* CoNi5O8 (F-43m), +2% biaxial strain in the (111) plane, other dimensions held: DFT-PBEsol (remark: doubtful) density of states within about 0.4 eV of the Fermi energy 0.758 states/eV per atom, largest local magnetic moment (spin contribution) 0.574 μ_B, strain energy E_s 60.17 meV/atom, spin polarization around the Fermi energy -81.04 %
* TaW2SnS8 (P3m1), +3% uniaxial strain along [11-20]: DFT (LDA) density of states within about 0.4 eV of the Fermi energy 0.224 states/eV per atom
* Zr4In2AlGa (Cmmm), +2% biaxial strain in the (001) plane, other dimensions held: DFT-HSE06 density of states within about 0.4 eV of the Fermi energy 0.523 states/eV per atom, strain energy E_s 12.29 meV/atom, average in-plane normal stress (+ tensile, − compressive) 4.651 GPa
* Li14MnCuO9 (P3, No. 143), under biaxial strain of +3% in the (0001) plane: r2SCAN+rVV10 (remark: doubtful: the cells may be in different spin or electronic states, so their differences needn't come from the stated change) density of states within about 0.4 eV of the Fermi energy 0.197 states/eV per atom, spin polarization around the Fermi energy 17.95 %, largest local magnetic moment (spin contribution) 3.771 μ_B
* Hf2Sn3Te10 (P-3m1), +1% biaxial strain in the (0001) plane: HSE06+D3(BJ) density of states within about 0.4 eV of the Fermi energy 0.197 states/eV per atom
* Sc6GeTe3Se2 (C2/m, No. 12): DFT-r2SCAN density of states within about 0.4 eV of the Fermi energy 0.517 states/eV per atom, modulus of rigidity (Hill average) 46.34 GPa, E_VRH 114.9 GPa, isotropic Poisson ratio (VRH) 0.240, aggregate compressional wave velocity V_P 5.051 km s⁻¹, transverse wave speed c_T in a polycrystalline solid 2.956 km s⁻¹
* Zr4SSe6Te (Cm, No. 8): rev-vdW-DF2 density of states within about 0.4 eV of the Fermi energy 0.404 states/eV per atom
* MnFe8Pd2Ni (Pmm2, No. 25), +2.4% strain along [001], no Poisson relaxation: DFT-r2SCAN density of states within about 0.4 eV of the Fermi energy 0.746 states/eV per atom, spin polarization around the Fermi energy -59.46 %, largest local magnetic moment (spin contribution) 3.252 μ_B
* NpNi2Si2 (I4/mmm), +1.5% biaxial strain in the (110) plane: DFT-HSE06 (remark: doubtful: the average over energy may be far from the value at the Fermi level itself, and can even change the other way) density of states within about 0.4 eV of the Fermi energy 0.500 states/eV per atom
* VMoO5 (P4/n, No. 85): DFT-PBEsol density of states within about 0.4 eV of the Fermi energy 0.249 states/eV per atom, spin polarization around the Fermi energy 23.06 %, largest local magnetic moment (spin contribution) 0.541 μ_B [measured: ordered moment 0.41 μB (for V, 2 K, neutron powder diffraction)]
* SrLaCu2Ge12 (I4/mmm), -0.5% biaxial strain in the (100) plane: GAM density of states within about 0.4 eV of the Fermi energy 0.431 states/eV per atom
* IrPd5Ni6 (Pmm2): DFT-PBEsol density of states within about 0.4 eV of the Fermi energy 1.646 states/eV per atom, spin polarization around the Fermi energy -43.54 %, largest local magnetic moment (spin contribution) 0.803 μ_B
* Ni2GeS4 (Fd-3m, No. 227): LDA (VWN) density of states within about 0.4 eV of the Fermi energy 0.674 states/eV per atom
* C14H14N4Se6 (P-1, No. 2): r2SCAN+D3(BJ)-ATM density of states within about 0.4 eV of the Fermi energy 0.131 states/eV per atom
* Mg2In4AlZnSn4 (I222, No. 23), ε_biax = -1.5% in the (010) plane, all other strains zero: r2SCAN+D3(BJ)+SOC (remark: doubtful) density of states within about 0.4 eV of the Fermi energy 0.333 states/eV per atom
* Ag4Co3IrTe8 (R-3m, No. 166), under biaxial strain of -3% in the (0001) plane: DFT-r2SCAN density of states within about 0.4 eV of the Fermi energy 0.383 states/eV per atom, strain energy E_s 16.57 meV/atom, average in-plane normal stress (+ tensile, − compressive) -3.389 GPa
* Hf2NbVN4 (Cm, No. 8): DFT-HSE06 density of states within about 0.4 eV of the Fermi energy 0.176 states/eV per atom
* TaNb2Ni2Al7 (Cm), +1% biaxial strain in the (100) plane: DFT-PBEsol density of states within about 0.4 eV of the Fermi energy 0.626 states/eV per atom, strain energy E_s 2.664 meV/atom, average in-plane normal stress (+ tensile, − compressive) 2.880 GPa
* In12C2P3N (P1, No. 1): HSE03 density of states within about 0.4 eV of the Fermi energy 0.231 states/eV per atom
* InBi4Se7 (P-3m1), +2% biaxial strain in the (0001) plane, other dimensions held: rVV10 (remark: doubtful: the average over energy may be far from the value at the Fermi level itself, and can even change the other way) density of states within about 0.4 eV of the Fermi energy 0.248 states/eV per atom
* Mn14CrCo (P4/mmm), at 16 GPa: r2SCAN-L density of states within about 0.4 eV of the Fermi energy 1.342 states/eV per atom
* Fe8Li3ZnGe4 (I4/mmm, No. 139): PBEsol+SOC density of states within about 0.4 eV of the Fermi energy 0.896 states/eV per atom, largest local magnetic moment (spin contribution) 1.815 μ_B, maximum magnitude of the site-projected orbital moment 0.044 μ_B
* Hf3TiTa4Si4 (Amm2), -2% uniaxial strain along [010]: DFT-HSE06 density of states within about 0.4 eV of the Fermi energy 0.349 states/eV per atom
* Fe2InGa3Se8 (C2, No. 5), without spin polarization: MS-PBEl density of states within about 0.4 eV of the Fermi energy 0.725 states/eV per atom